Compound, Symmetry, System, Theory, Remark, Result, lab value
L12 Pt3Sn, Pm-3m, -, PET-OMat-S (machine-learned potential), -, V/N 16.7 Å³/atom, volume = 16.00 Å³/atom (diffraction)
orthorhombic SrScPt2Zn, F222, -, r2SCAN+SOC, -, V/N 21.1 Å³/atom, -
TiTaGaC, P-3m1, -1.5% biaxial strain in the (0001) plane, HSE, without LO-TO splitting, highest optical phonon frequency at Γ 724 cm^-1, -
rhombohedral RbTlO2, R3m, -, PET-OMAD-S (machine-learned potential), without LO-TO splitting, highest optical phonon frequency at Γ 411 cm^-1, -
rhombohedral Na2Ga2SSe3, R3m, -, LDA, -, density of states within about 0.2 eV of the Fermi energy 0.803 states/eV per atom, -
HfZrBr8, P2, -, LDA, -, directional harmonic mean hole mass ⟨1/mh*⟩⁻¹ 0.763 m₀; highest Gamma-point phonon wavenumber of the calculated cell 294.8 cm^-1, -
cubic BeHg3S4, P-43m, -, r²SCAN, -, directional harmonic mean hole mass ⟨1/mh*⟩⁻¹ 0.885 m₀, -
tetragonal AlGaS5, I-4, -, GGA-PBEsol, doubtful, electron effective mass 0.61 m₀, -
tetragonal diplatinum silicide, -, -, HISS, -, min. optical phonon freq. at Γ (imag. as negative) 146.5 cm^-1, -
monoclinic Ag2SiS3, P2_1/c, -, GGA-PBEsol, without LO-TO splitting, highest optical phonon frequency at Γ 578 cm^-1, -
cubic Rh3Ir, Pm-3m, -1.5% uniaxial strain along [001], PET-OMat-S (machine-learned potential), -, min. optical phonon freq. at Γ (imag. as negative) 144.5 cm^-1, -
triclinic Ba3Ca5Cd2, P1, -, optB88-vdW, -, density of states within about 0.4 eV of the Fermi energy 1.200 states/eV per atom, -
monoclinic KTlS5, Cm, -, HSE, -, computed Eg^dir 2.651 eV, -
hexagonal LaScNi4In2, P-6m2, -, GGA-PBEsol, -, V/N 17.2 Å³/atom, -
ScAgCuIn, F-43m, "+2% biaxial strain in the (001) plane, other dimensions held", HISS, -, density of states within about 0.2 eV of the Fermi energy 0.292 states/eV per atom; average band velocity magnitude at EF 7.583 10⁵ m/s; energy difference ΔE with respect to the unstrained lattice 8.599 meV/atom; ⟨σ∥⟩ (tension positive) 3.602 GPa, -
orthorhombic fluorine, Cmce, at 2 GPa, HSE06+D3, doubtful: two programs disagree under rVV10, b lattice parameter 3.317 Å; volume strain εV -16.07 %, -
BaSrMg4Ag6, P6/mmm, +4.5% biaxial strain in the (10-10) plane, r²SCAN, -, density of states within about 0.4 eV of the Fermi energy 0.451 states/eV per atom; ⟨σ∥⟩ (tension positive) 3.498 GPa, -
cubic SnHfO3, -, -, r²SCAN, -, electron effective mass 0.26 m₀, -
CaYZn, I4mm, -, SevenNet-l3i5 (machine-learned potential), -, min. optical phonon freq. at Γ (imag. as negative) 96.34 cm^-1, -
cubic ZrZn2Ga, Fm-3m, -, HSE, -, computed band gap 0.00 eV, -
monoclinic Hf2Zr2GeSi, C2, -, BLYP, -, density of states within about 0.4 eV of the Fermi energy 0.553 states/eV per atom, -
cubic Ir2CuAl, Fm-3m, -, HSE, -, K0 251 GPa, -
Nb2PtPd3, Pmm2, -, BLYP, -, density of states within about 0.2 eV of the Fermi energy 0.675 states/eV per atom, -
PtIr2, P-3m1, -, HISS+SOC, -, density of states within about 0.2 eV of the Fermi energy 0.744 states/eV per atom; average band velocity magnitude at EF 6.204 10⁵ m/s, -